Calculated properties

Formula & Space group & Case & Functional & Remark & Result & observed \\
\hline
SrFCl & P4/nmm & on the lattice of BaFCl & PBE & - & mean nearest-neighbour (NN) spacing 2.850 Å; Sr-site bond length averaged over the 4 nearest neighbours 2.607 Å & - \\
tetragonal ZrSnSe$_{4}$ & I$\bar{4}$ & - & RPBE & - & theoretical minimum direct band gap 1.079 eV & - \\
ScCu2AlO4 & C2/m & - & PBE & doubtful & harmonic average of the effective mass of holes over crystal directions 1.083 mₑ & - \\
trigonal Al$_{3}$As$_{2}$Sb & P3m1 & on the lattice of Ga3As2Sb & PBEsol & - & elastic stiffness c33 131.4 GPa; elastic stiffness c44 30.60 GPa; polycrystalline Poisson's ratio ν (Hill average) 0.281; longitudinal acoustic velocity (polycrystalline average) 5.383 km s⁻¹; polycrystalline shear wave velocity 2.972 km s⁻¹; Debye temperature from elastic constants 338.9 K & - \\
trigonal TiCuAl & P3m1 & - & HSE03 & - & theoretical energy gap 0.0 eV & - \\
trigonal InGaAlP$_{3}$ & P3m1 & -2.25% uniaxial strain along [1-100] & GW (G0W0 from PBE) & - & theoretical minimum direct band gap 1.599 eV & - \\
In$_{3}$GaSe$_{3}$S & - & two-dimensional (2D) nanosheet, +2.4% biaxial strain in its plane & r2SCAN & - & m$_{e}$* 0.20 mₑ & - \\
rhombohedral TiNb$_{4}$C$_{2}$N$_{3}$ & R$\bar{3}$m & at 7.5 GPa & PW91 & - & density of states N(E) averaged over approximately E$_{F}$ ± 0.2 eV 0.386 states/eV per atom & - \\
hexagonal Ti$_{4}$MoN$_{5}$ & P$\bar{6}$m2 & on the lattice of W4MoN5 & PBEsol & - & mean nearest-neighbour (NN) spacing 2.145 Å; Ti-site bond length averaged over the 6 nearest neighbours 2.192 Å & - \\
hexagonal yttria (Y$_{2}$O$_{3}$) & P6/mmm & started as P-62m & PBE & - & theoretical energy gap 1.9 eV & Y2O3 (cubic, Ia-3): band gap 5.6 eV \\
monoclinic soda ash (Na$_{2}$CO$_{3}$) & C2/m & +1.5% biaxial strain in the (001) plane & PET-OMAD-S (machine-learned potential) & - & atomic volume 12 Å^3/atom & unstrained Na2CO3 (C2/m): volume 11.52 Å³/atom (diffraction) \\
cubic TiCo$_{2}$ & Fd$\bar{3}$m & on the lattice of ZrCo2 & PBEsol & without LO-TO splitting & ω$_{max}$(Γ) 308 cm^-1 & - \\
Hg6SSe2Te3 & P3m1 & - & Stillinger-Weber (force field) & - & B$_{0}$ 48 GPa & - \\
orthorhombic NbMo$_{3}$Se$_{8}$ & Pmm2 & - & PBE+D3(BJ) & - & density of states N(E) averaged over approximately E$_{F}$ ± 0.4 eV 0.279 states/eV per atom & - \\
tetragonal Sr$_{2}$ZrNbO$_{6}$ & P4/mmm & - & PBEsol & - & calculated density 5.581 g cm⁻³; mean nearest-neighbour (NN) spacing 2.193 Å; lattice constant a 4.074 Å; length of lattice vector c 8.165 Å; Nb-site bond length averaged over the 6 nearest neighbours 2.024 Å & - \\
Sr3CuFe2O6 & P4/mmm & - & MACE-MPA-0 (machine-learned potential) & - & atomic volume 14 Å^3/atom & - \\